crystal; space group; case; theory; remark; result; expt.
wurtzite ZnS; P6₃mc; -; HISS; -; volume per atom 20 Å3/atom; volume 19.81 Å³/atom (diffraction)
Ag₂AlGaO₄; R-3m; m/n superlattice, m = 1, n = 1; PBEsol; -; "C44 18.17 GPa; Poisson's ratio from the Hill-averaged bulk and shear moduli 0.346"; -
MnP-type PdSn; -; -; r2SCAN; -; formation enthalpy -0.5 eV/atom; -
BaAg₂; P6/mmm; -; r2SCAN; doubtful: two programs disagree under PBEsol; index of refraction n for 193 nm light 1.014; -
roquesite (CuInS₂); -; -; r²SCAN0; -; theoretical band gap 2.1 eV; band gap 1.5 eV (optical absorption and thermoreflectance)
Ti2Fe3As2; R3m; -; PBEsol; -; harmonic average of the effective mass of holes over crystal directions 0.622 mₑ; -
MnFeIr₄Co₂; Pmmm; m/n superlattice, m = 1, n = 1; HISS; -; total magnetic moment per atom 1.3 Bohr magnetons per atom; -
MoCr₅Al₂; P-4m2; -; MACE-MPA-0 (machine-learned potential); -; "modulus of rigidity (Hill average) 103.2 GPa; Young's modulus (Voigt–Reuss–Hill average) 260.4 GPa; C11 347.8 GPa; C12 88.05 GPa; C13 94.81 GPa; C33 384.9 GPa"; -
PbAt₂; -; 2D sheet, 180°-twisted bilayer, At-on-At stacking; HSE06; -; theoretical minimum direct band gap 2.737 eV; -
TiAlRu; Pmma; 2 + 2 superlattice; MACE-MPA-0 (machine-learned potential); -; formation enthalpy -0.5 eV/atom; -
Cr₄In; I4/m; -; PET-OMat-S (machine-learned potential); not the ground state; "modulus of rigidity (Hill average) 61.44 GPa; Young's modulus (Voigt–Reuss–Hill average) 165.7 GPa; C11 245.9 GPa; C12 154.7 GPa; C13 131.2 GPa; C33 321.7 GPa"; -
Ta₂MoWN₂; P4mm; m/n superlattice, m = 1, n = 1; PBEsol; -; volume per atom 12 Å3/atom; -
HfTiZr2Ta4Ge4; P4mm; 2 + 2 superlattice; r2SCAN; -; "ρ_calc 10.84 g/cm^3; avg. NN distance r_NN 2.745 Å; lattice parameter a 3.854 Å; c 29.36 Å; mean interatomic distance between hafnium and its 5 nearest neighbouring atoms 2.792 Å; mean interatomic distance between titanium and its 5 nearest neighbouring atoms 2.769 Å"; -
Fe₆AlGa; P4/mmm; m/n superlattice, m = 1, n = 1; HSE06; doubtful: the cells may be in different spin or electronic states, so their differences needn't come from the stated change; "DOS within ~0.4 eV of E_F 0.415 states/eV per atom; spin polarization P close to the Fermi level -43.03 %; largest local spin magnetic moment μ_spin 2.924 μB"; -
AuRhS₂; P2/c; -; PBEsol; -; volume per atom 18 Å3/atom; -
MoCoRhAl₃; P4/mmm; m/n superlattice, m = 1, n = 1; SevenNet-l3i5 (machine-learned potential); doubtful: it relaxed to a cell whose proportions differ from the given one's by over 8%; "C44 93.77 GPa; Poisson's ratio from the Hill-averaged bulk and shear moduli 0.371; polycrystalline longitudinal sound velocity 6.107 km/s; transverse sound velocity v_t of the polycrystalline aggregate 2.766 km/s; Debye temperature (elastic) 389.2 K"; -
AgGa₂S₃Br; Cm; -; HSE06; -; volume per atom 24 Å3/atom; -
HfZrAg₂Sn₄; P4mm; -; PBEsol; -; DOS within ~0.4 eV of E_F 0.423 states/eV per atom; -
CdTiAl₂; P4/mmm; -; PBEsol; -; "DOS within ~0.4 eV of E_F 0.387 states/eV per atom; modulus of rigidity (Hill average) 69.48 GPa; Young's modulus (Voigt–Reuss–Hill average) 171.1 GPa; C11 193.8 GPa; C12 71.04 GPa; C13 59.20 GPa"; -
Ag₂SnAsSe₄; P1; -; PBEsol; -; volume per atom 22 Å3/atom; -
CuAgO₃; C2; m/n superlattice, m = 1, n = 1; evGW0@r²SCAN; -; theoretical band gap 1.1 eV; -
L12 TiPd₃; -; -; r2SCAN; -; formation enthalpy -0.7 eV/atom; TiPd3 (P63/mmc): formation enthalpy -260 kJ/mol (powder, direct synthesis calorimetry)
Cs₂MnCdBr₆; P-3m1; m/n superlattice, m = 1, n = 1; HSE06; -; theoretical band gap 4.0 eV; -
NbMoSe4; P3m1; 3 + 3 superlattice; r²SCAN+D3(BJ); -; theoretical band gap 0.0 eV; -